Task: estimate the r2SCANh result for ZnSnWO6 (Pbcn, orthorhombic).
Answer: calculated band-gap energy 4.51 eV

Task: estimate the hybrid DFT (HSE06) result for Ca2PdRhF8 (C2/m).
Answer: calculated band-gap energy 2.55 eV

Q: What does DFT (r2SCAN) give for NaCa2Se (R-3m)?
A: The calculated band-gap energy is 0.00 eV.

Q: What does r2SCAN+rVV10 give for Ag3Sn5Bi2 (Pm, monoclinic)?
A: The calculated band-gap energy is 0.00 eV.

Q: What does r2SCAN+rVV10 give for Ti2AuZnSb3 (P63mc, hexagonal)?
A: The calculated band-gap energy is 0.00 eV.

Task: estimate the hybrid DFT (HSE06) result for RbSrSi2NH6F22 (P1, triclinic).
Answer: calculated band-gap energy 6.81 eV

Task: estimate the hybrid DFT (HSE06) result for K4Mg2OsNbO6F6 (I4/mmm, tetragonal).
Answer: calculated band-gap energy 2.02 eV

Q: What does DFT (r2SCAN) give for KCu2Cl4F (P21/m, monoclinic)?
A: The calculated band-gap energy is 1.10 eV.

Task: estimate the G0W0 with spin-orbit coupling result for Ca3LaAs3 (R3c).
Answer: calculated band-gap energy 1.09 eV

Q: What does r2SCAN+rVV10 give for AgInO(AsO4) (P21/c)?
A: The calculated band-gap energy is 0.86 eV.

Q: What does DFT (r2SCAN) give for SrAgTiNbO6 (R3, rhombohedral)?
A: The calculated band-gap energy is 2.25 eV.

Q: What does DFT (r2SCAN) give for Zn2HfGeO6 (P21/c)?
A: The calculated band-gap energy is 2.83 eV.

Q: What does hybrid DFT (HSE06) give for MgZr2NbO3N3 (R3)?
A: The calculated band-gap energy is 3.69 eV.

Q: What does hybrid DFT (HSE06) give for InGaSe2 (Pm, monoclinic)?
A: The calculated band-gap energy is 1.36 eV.

Task: estimate the DFT (r2SCAN) result for Ti7B10C2 (P-6m2, hexagonal).
Answer: calculated band-gap energy 0.00 eV

Q: What does r2SCAN+rVV10 give for GaSb (R-3m, rhombohedral)?
A: The calculated band-gap energy is 0.00 eV.
Experimentally, GaSb (phase not stated) has a band gap of 0.67 eV (near room temperature).

Task: estimate the DFT (r2SCAN) result for SrGa2GeSiO8 (P21/c).
Answer: calculated band-gap energy 4.29 eV

Q: What does hybrid DFT (HSE06) give for Zn2V2O7 (P-1, triclinic)?
A: The calculated band-gap energy is 4.13 eV.

Q: What does r2SCAN+rVV10 give for Rh2Si2Se (P21/c, monoclinic)?
A: The calculated band-gap energy is 0.00 eV.

Q: What does r2SCAN+rVV10 give for CBi (P21/c, monoclinic)?
A: The calculated band-gap energy is 0.00 eV.

Q: What does r2SCAN+U give for SrLa2GeO6 (Pna21, orthorhombic) (spin polarization neglected)?
A: The calculated band-gap energy is 4.22 eV.

Task: estimate the r2SCAN+rVV10 result for CrAs (P4/nmm, tetragonal).
Answer: calculated band-gap energy 0.00 eV
As measured, CrAs (Pnma) has a band gap of 0 eV (a metal, no gap).

Task: estimate the DFT (r2SCAN) result for RuO2 (P21/m).
Answer: calculated band-gap energy 0.06 eV
Experimentally, RuO2 (phase not stated) has a band gap of 0 eV (metallic, no gap).

Q: What does DFT (r2SCAN) give for Fe5Al (Cmmm)?
A: The calculated band-gap energy is 0.00 eV.